DFT results

Sn3Si3C4Ge2 (Cm), +0.8% biaxial strain in the (001) plane / r2SCAN / lattice constant a: 6.238 Å / lattice constant b: 10.79 Å / lattice constant c: 6.298 Å / density: 5.245 g/cm³ / mean distance to the nearest neighbour: 2.064 Å / shortest distance from C to its first shell of neighbours: 1.836 Å
AlB4N5 (I-4) / PBEsol / lowest optical phonon at the zone centre (negative if imaginary): 450.9 cm⁻¹
AsCl3 (R-3), pressure: 6 GPa / GLLB-SC / calculated smallest direct gap: 5.048 eV
Ni2In-type FeMnGe (P6_3/mmc), +3% [1-100] uniaxial strain / LAK / density of states within about 0.2 eV of the Fermi level: 0.476 states/eV per atom / spin polarisation near the Fermi level: -30.87 % / largest spin moment on one atom: 3.485 μB
NiPtCoFe3 (P4mm) / SevenNet-l3i5 (machine-learned potential) / energy of formation: -0.1 eV per atom
MoNi9Bi2 (P4/mmm) / MACE-MPA-0 (machine-learned potential) / energy of formation: 0.1 eV per atom
ordered In0.5Al0.5As (P3m1), lattice fixed to that of GaAlAs2 / r2SCAN / calculated smallest direct gap: 1.287 eV
InFeRuNb (F-43m) / PET-OMat-S (machine-learned potential) / longitudinal speed of sound in a polycrystal: 5.609 km/s / transverse speed of sound in a polycrystal: 2.942 km/s / elastic Debye temperature: 392.5 K
Nb2HfTi3GeSi2 (Amm2) / r2SCAN / density of states within about 0.2 eV of the Fermi level: 0.369 states/eV per atom
C6H18BGaO (P21/c), at 0.5 GPa / TM / mean electron mass: 0.92 electron masses
C4H8N10O8 (P-1) / HSE06+D3(BJ) (remark: doubtful) / mean electron mass: 4.06 electron masses
In6BAs7 (R3m) / MACE-MPA-0 (machine-learned potential) / elastic constant C44: 16.00 GPa / Poisson's ratio (Hill average): 0.345 / Vickers hardness (empirical estimate): 2.883 GPa / longitudinal speed of sound in a polycrystal: 3.915 km/s / transverse speed of sound in a polycrystal: 1.903 km/s / elastic Debye temperature: 210.8 K
C5H13Cl3N2Zn (P2_1), pressure: 8 GPa / HSE06+D3 / longest distance from N to its first shell of neighbours: 1.031 Å / change in volume: -22.55 %
In2Ni4Au3 (C2/m) / r2SCAN (remark: without LO-TO splitting) / top optical phonon: 208 cm⁻¹
V2Mo (P63/mmc), on the lattice of Fe2Mo / PBEsol (remark: doubtful: the average over energy may be far from the value at the Fermi level itself, and can even change the other way) / density of states within about 0.4 eV of the Fermi level: 0.967 states/eV per atom
CAsF5N2OTe2 (P21/c) / SevenNet-0+D3(BJ) (machine-learned potential) (remark: doubtful: it relaxed to a cell whose proportions differ from the given one's by over 8%) / shear modulus (Hill average): 8.76 GPa / Young's modulus (Hill average): 21.82 GPa / Poisson's ratio (Hill average): 0.245
Ag2Au4Y (I4/mmm), +2% (001) biaxial strain / r2SCAN / strain normal to the (001) plane: -1.740 %
Mg2Mn2S3Se (Cm) / r2SCAN / mean electron mass: 1.32 electron masses
BaMnOsO6 (P312), -4.5% biaxial strain in the (0001) plane / SevenNet-0 (machine-learned potential) / energy relative to the unstrained cell: 29.64 meV/atom / mean in-plane stress, positive in tension: -6.675 GPa
Ag3K3SbAs (R3m) / PBEsol / volume: 28 Å³ per atom
Ti2Pt3S3Se7 (P3m1), at 4 GPa / vdW-DF-cx / density of states within about 0.4 eV of the Fermi level: 0.321 states/eV per atom
PtBaP6 (C2/m) / vdW-DF / energy of formation: -0.5 eV per atom
C (C2/m) / BEEF-vdW / volume: 6 Å³ per atom [experiment: C (Fd-3m): volume = 5.67 Å³/atom (283 K, diffraction)]
zinc-blende GaN (F-43m) / SevenNet-0 (machine-learned potential) / volume: 12 Å³ per atom [experiment: GaN (P63mc): volume = 11.52 Å³/atom (diffraction)]